| crystal | space group | case | functional | remark | calculated VBM–CBM gap [eV] | measured |
|---|---|---|---|---|---|---|
| SiGe4C | P3m1 | under uniaxial strain of +0.75% in the [1-100] direction | r²SCAN | - | 0.00 | - |
| GaZnCoPt | F-43m | - | HSE | not the ground state | 0.00 | - |
| CuKC2 | P4/mmm | - | HISS+SOC | - | 3.34 | - |
| NiNbMo | Ima2 | - | HSE | - | 0.00 | - |
| LaSF | P63/mmc | - | WC | - | 1.83 | LaSF (P4/nmm): band gap 2.71 eV (powder, diffuse reflectance) |
| Sn3Rh4Nb4Sb | P-43m | +0.5% isotropic strain within the (111) plane | HSE | - | 0.00 | - |
| ordered Hg0.2Zn0.8Te | R3m | at 1 GPa | GGA-PBEsol | - | 0.49 | - |
| ilmenite-type MnZnO3 | - | - | r²SCAN | - | 2.08 | - |
| PtPdSi2 | Pmn2_1 | keeping the CoPtSi2 lattice | HSE | - | 0.00 | - |
| Al4Ga2N3As3 | Cm | under uniaxial strain of +0.8% in the [100] direction | HISS | doubtful | 0.55 | - |
| VNb3C2N2 | R-3m | - | PBEsol+DMFT | - | 0.00 | - |
| W3Ti2 | R-3m | +3% isotropic strain within the (0001) plane | GGA-PBEsol | - | 0.00 | - |